Calculated properties

compound	space group	system	theory	remark	result	experiment
yttrium scandium thallium selenide (YScTl2Se4)	P2/m, #10	-	PET-OMat-S (machine-learned potential)	-	mean atomic volume 28.1 Å³ per atom	-
Cu4Al3 intermetallic	C2/m, #12	-	PBEsol	-	calculated energy band gap 0.00 eV	Cu4Al3 (monoclinic): band gap = 0 eV (metallic, no gap)
Ba2VO3H	Immm	at 6 GPa	r2SCAN+rVV10	doubtful: the result may have an error that comes from the set-up or the analysis	largest on-site spin moment 1.431 Bohr magnetons	-
C24H16	P21	-	rVV10	-	calculated direct band gap 1.044 eV	C24H16 (P21): optical gap = 2.21 eV (film, UV-vis absorption onset)